formula; space group; case; measured; method; remark; formation energy [eV/atom]
ScGaO3; R32, rhombohedral; -; -; GGA-PBE; doubtful: it includes the strain energy of another functional's geometry; -2.59
NiAs-type TiSb; -; -; formation enthalpy -126.6 kJ/mol (powder, 298 K, high-temperature direct synthesis calorimetry); rSCAN; -; -0.57
HfSiO4; F-43m, cubic; -; HfSiO4 (hafnon (zircon structure), I41/amd): formation enthalpy -2050.6 kJ/mol, or -3.5422 eV/atom (298 K, drop solution calorimetry); GGA-PBEsol; -; -3.12
TaV2MoO6; R3, rhombohedral; -; -; WC; doubtful: it includes the strain energy of another functional's geometry; -2.19
WTeSe; -; sheet; -; GGA-PBEsol; -; -0.32
TiNiCuCd; P4mm, tetragonal; -; -; AM05; doubtful: it includes the strain energy of another functional's geometry; -0.16
Ti5RuAlC3; R3m; -; -; GGA-PBE; -; -0.74
MgYGaO4; I4mm, tetragonal; -; -; GGA-PBE; -; -2.41
Cd3PAs; Cmme, orthorhombic; -; -; AM05; -; 0.18
CsPbIF2; P4/mmm, tetragonal; -; -; AM05; -; -2.00
HgGaSSe; P-6m2; -; -; DFT-LDA; doubtful: it includes the strain energy of another functional's geometry; -0.22
Sc4Te2Se; R-3m, rhombohedral; -; -; PET-MAD-S 1.6 (machine-learned potential); -; -1.20